formula, space group, case, method, remark, static dielectric constant, observed
ordered Hf0.5Zr0.5O2, P-4m2, -, GGA-PBE, -, 137.7, "Hf0.5Zr0.5O2 (alloy, mixed orthorhombic/tetragonal): static permittivity = 61 (298 K, 10 nm ALD film, oxygen-deficient (0.1 s ozone dose), 1 kHz, zero bias, small-signal capacitance)"
tetragonal LaOCl, P4/nmm, +3% (100) biaxial strain, GGA-PBE, -, 20.8, "LaOCl (P4/nmm): static permittivity = 10.8 (nanostructure, along c)"
Be3ZnO4, I-42m, +1% (001) biaxial strain, GGA-PBEsol, -, 8.3, -
GeTi3O8, C222, lattice parameters set to HfTi3O8 values, GGA-PBEsol, -, 43.8, -
Ba2SnTiO6, Fm-3m, -, GGA-PBE, -, 37.2, -
ordered Mg0.4Cd0.2Zn0.4S, Imm2, -, GGA-PBEsol, -, 8.2, -
ordered Ga0.25Al0.75N, P3m1, under uniaxial strain of +1.6% in the [0001] direction, GGA-PBEsol, -, 9.1, -
Ba2SiN2Cl2, C2/m, -, GGA-PBE, -, 10.4, -
Mg2SnGeO6, R3, -, GGA-PBE, -, 11.8, -
LaCuOSe, P4/nmm, +1% biaxial strain in the (001) plane, GGA-PBEsol, -, 21.4, -
Rb2SiF6, Fm-3m, -, GGA-PBEsol, -, 5.4, -
ordered CsO3I0.5Br0.5, Cm, "-3% biaxial strain parallel to (001), zero out-of-plane strain", GGA-PBEsol, -, 6.6, -
Sr2BN2Br, R-3m, "-3% biaxial strain in the (0001) plane, other dimensions held", GGA-PBEsol, -, 7.2, -
hexagonal CsMgCl3, P6_3/mmc, "-3.6% biaxial strain parallel to (0001), zero out-of-plane strain", GGA-PBE, -, 7.5, -
GaAl4Sb5, R3m, -, GGA-PBEsol, doubtful, 14.3, -
Mg2SnSiN4, I-4, "+1.6% uniaxial strain along [001], other dimensions held", GGA-PBE, -, 9.9, -